La2Sb (I4/mmm): theory against experiment

Density: calculated: r2SCAN+rVV10 6.81 g/cm³; PBE 6.72 g/cm³; r2SCAN 6.696 g/cm³; PBEsol 7.048 g/cm³ | lab: 6.87 g/cm³ (298 K, X-ray density)
Lattice constant a: calculated: PBE 4.653 Å; PBEsol 4.572 Å; r2SCAN 4.655 Å; LDA 4.521 Å | lab: 4.626 Å (powder, 298 K, X-ray diffraction)
Formation energy: calculated: PET-OMAD-S (machine-learned potential) -0.906 eV/atom; PET-MAD-S 1.6 (machine-learned potential) -1.062 eV/atom; r2SCAN -1.081 eV/atom; revTPSS -0.969 eV/atom; PBEsol -0.928 eV/atom; PBE -0.906 eV/atom; r2SCAN+rVV10 -1.091 eV/atom; MACE-MPA-0 (machine-learned potential) -0.917 eV/atom; PET-OMat-S (machine-learned potential) -0.904 eV/atom; vdW-DF2 -0.792 eV/atom; WC -0.911 eV/atom; SevenNet-0 (machine-learned potential) -0.919 eV/atom | lab: -293.8 kJ/mol, or -1.015 eV/atom (formation enthalpy, 300 K, direct-reaction isoperibol calorimetry)